Simulation summary

* orthorhombic germanium monosulfide: r2SCAN theoretical lowest direct band-gap energy E_dir 1.371 eV; vs experiment: smallest direct gap 1.6 eV (single crystal, room-temperature absorption)
* HfPtSi (space group F-43m), +3% uniaxial strain along [001], other dimensions held: HSE06@PBE theoretical lowest direct band-gap energy E_dir 2.472 eV
* aluminum nitride, 2D sheet, uniaxial strain of -0.8% parallel to the shortest primitive vector: PBE0@PBE theoretical lowest direct band-gap energy E_dir 5.580 eV
* ordered Sn0.5Ge0.5O2 (space group No. 65): SCAN theoretical lowest direct band-gap energy E_dir 1.679 eV